Calculated properties

1. BaAu2P4 (barium gold phosphide) (space group #70): HSE06 calculated lowest direct bandgap 1.156 eV
2. MgSnTe2 (magnesium tin telluride) (space group #156): revM06 calculated lowest direct bandgap 3.165 eV
3. OsSn (space group P213): SOGGA11-X (remark: doubtful) calculated lowest direct bandgap 2.199 eV
4. LaYO4 (space group P1), +3% biaxial strain in the (010) plane: PBEsol0 calculated lowest direct bandgap 5.509 eV, E(ε) − E(0) 14.45 meV per atom, mean biaxial stress (tension positive) 5.354 GPa
5. Mg3CaO4 (magnesium calcium oxide) (space group #47): r2SCAN0 calculated lowest direct bandgap 7.000 eV
6. MgAg2SiSe4 (space group #121): N12-SX calculated lowest direct bandgap 1.907 eV
7. Na2PbHgCl6 (sodium lead mercury chloride) (space group #146): HSEsol+SOC calculated lowest direct bandgap 3.543 eV
8. H4SnP2F2 (space group #12), (001)-plane biaxial strain: -2%: DD-PBE0 calculated lowest direct bandgap 3.207 eV
9. zinc-blende cadmium sulfide (space group #216): PBEsol+D3 calculated lowest direct bandgap 0.968 eV; vs measured: band gap = 2.42 eV (sphalerite, 298 K)
10. Li2HgSiS2Se2 (space group C2): B3LYP+SOC calculated lowest direct bandgap 2.701 eV
11. ScGaAlN3 (scandium gallium aluminum nitride) (space group #156), +0.5% strain applied along the [1-100] axis: M06-SX calculated lowest direct bandgap 3.628 eV
12. Fr2MgZnI6 (space group P-3m1): PBEsol calculated lowest direct bandgap 2.111 eV
13. SrZrN2 (strontium zirconium nitride) (space group #166), (0001)-plane biaxial strain: +3.6%: GLLB-SC calculated lowest direct bandgap 2.210 eV
14. LuVN2 (lutetium vanadium nitride) (space group #194): HSE06 calculated lowest direct bandgap 0.750 eV, modulus of rigidity (Hill average) 176.2 GPa, aggregate Young's modulus Y (VRH) 428.9 GPa, elastic constant C11 466.4 GPa, elastic constant C12 144.8 GPa, elastic constant C13 113.0 GPa
15. SnCdS2 (tin cadmium sulfide) (space group #166): r2SCAN calculated lowest direct bandgap 0.955 eV
16. ordered Al1.5Ga0.5SbBi (space group #42): revTPSS calculated lowest direct bandgap 0.337 eV
17. Mg3CdTe4 (space group P-43m), at 1 GPa: HSE06 calculated lowest direct bandgap 2.802 eV; vs measured: Mg3CdTe4 (alloy, F-43m): band gap = 2.8 eV (film)
18. SeF4 (selenium tetrafluoride) (space group #4): SCAN0 calculated lowest direct bandgap 6.763 eV
19. ordered In0.5Al0.25Ga0.25As0.5Sb0.5 (space group #6): Hartree-Fock calculated lowest direct bandgap 5.832 eV
20. CsSrF3 (cesium strontium fluoride) (space group #161), keeping the CsBaF3 lattice: GW (G0W0@PBEsol) calculated lowest direct bandgap 8.928 eV
21. orthorhombic tridymite (SiO2) (space group C2221): HSE06 calculated lowest direct bandgap 7.408 eV; vs measured: SiO2 (P42/mnm): optical gap = 8.75 eV (single crystal, 290 K, optical absorption threshold)
22. ordered In0.6Ga0.4P0.2As0.8 (space group #44): DD-PBE0 calculated lowest direct bandgap 0.354 eV
23. In4GaN5 (space group Immm): HISS calculated lowest direct bandgap 1.811 eV; vs measured: Ga0.2In0.8N (alloy, P63mc): band gap = 0.98 eV (film, 10 K, photoluminescence)
24. YTlSSe (space group #187), -3.6% strain applied along the [0001] axis: LC-ωPBE calculated lowest direct bandgap 7.193 eV, E(ε) − E(0) 8.189 meV per atom, tension-positive uniaxial stress -2.610 GPa